Q: What does DFT (PBE) give for GeFe2O4 [Fd-3m] (at 3 GPa)?
A: The volume is 10.6 Å³ per atom.
When GeFe2O4 (Fd-3m) at ambient pressure is measured, the volume is 10.63 Å³/atom (diffraction).

Task: estimate the GFN1-xTB (tight binding) result for the scandium gallium oxide ScGa3O6 [R3] (under uniaxial strain of +2.25% in the [11-20] direction).
Answer: volume 10.2 Å³ per atom

Task: estimate the DFT (PBEsol) result for diplatinum silicide [P6_3/mmc].
Answer: volume 14.6 Å³ per atom
In experiments on Pt2Si (I4/mmm), the volume is 15.49 Å³/atom (diffraction).

Q: What does PET-MAD-S 1.6 (machine-learned potential) give for InBNSb [P3m1] (-0.75% biaxial strain in the (11-20) plane)?
A: The volume is 17.2 Å³ per atom.

Q: What does PET-OMat-S (machine-learned potential) give for cubic tungsten trioxide ((110) biaxial strain, ε = -0.8%)?
A: The volume is 14.2 Å³ per atom.
In the lab, unstrained WO3 (P21/c) shows a volume of 13.22 Å³/atom (diffraction).

Q: What does rev-vdW-DF2 give for InB5As6 [Amm2]?
A: The volume is 19.8 Å³ per atom.

Task: estimate the DFT (PBEsol) result for the barium lead zirconium oxide BaPbZr2O6 [Cm].
Answer: volume 14.6 Å³ per atom

Task: estimate the DFT (PBE) result for LaPbAlNbO6 [F-43m].
Answer: volume 12.3 Å³ per atom